[r²SCAN] Pb5Si3 [No. 8]: ρ = 7.106 g/cm³, mean nearest-neighbor separation = 2.722 angstrom, cell parameter a = 15.07 angstrom, cell length b = 4.461 angstrom, unit-cell edge length c = 7.896 angstrom, angle between the a and c axes of the conventional cell = 99.43 degrees
[AM05] MgZnPtO4 [No. 74]: volume = 11.0 Å³ per atom
[DFT-LDA] InN [P-6m2]: volume = 12.6 Å³ per atom [observed: InN (P63mc): volume 15.39 Å³/atom (diffraction)]
[GGA-PBEsol] antifluorite potassium telluride, [001] axis strained uniaxially by +3%: volume = 44.9 Å³ per atom [observed: unstrained K2Te (Fm-3m): volume 46.50 Å³/atom (diffraction)]
[HSE] Mg2Pd3Sb [P-3m1], +2.4% biaxial strain in the (0001) plane: calculated electronic band gap = 0.00 eV
[r²SCAN] AlGa4Sb2As3 [No. 8]: formation enthalpy = -0.37 eV per atom
[MACE-MPA-0 (machine-learned potential)] Rb2BaSrI6 [No. 146]: bulk modulus = 14 GPa
[r2SCAN+D3(BJ)-ATM] ordered Ta5Mo0.5W0.5 [No. 12], under biaxial strain of +1.5% in the (001) plane, other dimensions fixed: density of states N(E) averaged over approximately EF ± 0.4 eV = 1.121 states/eV per atom
[GGA-PBEsol] Ga2AlPN2 [No. 44]: vt (polycrystal) = 3.985 km s⁻¹, Debye characteristic temperature from elastic data = 551.7 K
[GGA-PBEsol] PbSnSSe [No. 160]: lowest q = 0 optical phonon frequency ν_opt (minus sign if imaginary) = 45.19 cm⁻¹
[r²SCAN] TaNi5 [No. 216], [111] axis strained uniaxially by +1.2%: cell parameter a = 6.529 angstrom, ρ = 11.32 g/cm³, mean nearest-neighbor separation = 2.425 angstrom, min. Ta–1NN distance = 2.694 angstrom, longest Ta bond length in the first coordination shell = 2.861 angstrom, mean transverse strain ε_trans = -0.325 %
[HSE] Mg2In2O5 [No. 160], [0001] axis strained uniaxially by +3%: calculated minimum direct band gap = 3.100 eV
[HSE] GaAl2B2N5 [Cm], +3.6% shear strain between [001] and [010] (remark: without LO-TO splitting): top zone-centre optical mode = 1030 cm⁻¹
[r²SCAN] Hf2RuCu [No. 225]: density of states N(E) averaged over approximately EF ± 0.2 eV = 0.680 states/eV per atom, average band velocity magnitude at EF = 3.783 10⁵ m/s
[MACE-MPA-0 (machine-learned potential)] CaPb2SnTe4 [No. 123], +1.2% isotropic strain within the (001) plane: volume = 35.0 Å³ per atom
[HSE] YGe2 [I4/mmm]: lowest q = 0 optical phonon frequency ν_opt (minus sign if imaginary) = 108.4 cm⁻¹
[WC] LaYGa2Si2 [No. 164], same cell size and shape as LaYGa2Al2: density of states N(E) averaged over approximately EF ± 0.2 eV = 0.341 states/eV per atom
[SevenNet-l3i5+D3(BJ) (machine-learned potential)] Rb2Li2SnO4 [No. 12]: volume = 13.7 Å³ per atom
[TASK] MgGeP2 [Pna21]: calculated electronic band gap = 2.19 eV [observed: MgGeP2 (sphalerite, F-43m): band gap 2.0 eV]
[DFT-LDA] ordered GaAs0.25Sb0.75 [No. 160]: density of states N(E) averaged over approximately EF ± 0.2 eV = 0.039 states/eV per atom
[vdW-DF3-opt1] Hf2Ru [No. 139]: formation enthalpy = -0.49 eV per atom
[r²SCAN] Sr2Zn2In2Al3Ga [No. 5], same cell size and shape as Sr2Zn2In2Cd3Ga: lowest q = 0 optical phonon frequency ν_opt (minus sign if imaginary) = 61.33 cm⁻¹
[GGA-PBEsol] Na2YScSe2S2 [P2/m]: reciprocal of the direction-averaged inverse hole effective mass = 0.436 mₑ, GH = 30.52 GPa, Young's modulus (Voigt–Reuss–Hill average) = 75.26 GPa, highest zone-center phonon frequency of the computed cell = 281.2 cm⁻¹, E_mix (ref. Na2YScSe4 and Na2YScS4, both P2/m) = 4.401 meV atom⁻¹, ν (Hill average) = 0.233
[WC] Y3Au2In [No. 123] (remark: without LO-TO splitting): top zone-centre optical mode = 174 cm⁻¹
[HSE] MgAl2Se3S [No. 8] (remark: doubtful: it includes the strain energy of another functional's geometry): E_mix (ref. MgAl2Se4 and MgAl2S4, both P-42m) = 4.266 meV atom⁻¹
[HSEsol+SOC] BaAgZn2Ga [No. 44], external pressure of 3 GPa: volume = 21.1 Å³ per atom
[rVV10] TaMoS3Te [No. 156], +1% isotropic strain within the (0001) plane: volume = 21.4 Å³ per atom
[HSE] copper germanium sulfide [No. 44], -2.25% [010] uniaxial strain, lateral dimensions fixed (remark: doubtful): calculated minimum direct band gap = 0.758 eV [observed: unstrained Cu2GeS3 (Cc): band gap 1.59 eV (exciton photoluminescence)]
[TM] PtTe [R3m]: formation enthalpy = -0.24 eV per atom
[HSE] Nb4VCrMn6 [I4/mmm]: formation enthalpy = 0.74 eV per atom
[r²SCAN] HfRe [Pm-3m]: volume = 17.4 Å³ per atom
[r²SCAN] Y3GaSe2 [Immm], -1% biaxial strain in the (001) plane: longest Se bond length in the first coordination shell = 2.935 angstrom, perpendicular strain ε⊥ along the (001) normal = 0.694 %